C8H7CoNO5 (P-1): calculated and measured properties

Volume
- calculated, r2SCAN+rVV10: 9.16 Å³/atom
- experiment: 9.56 Å³/atom (293 K, diffraction)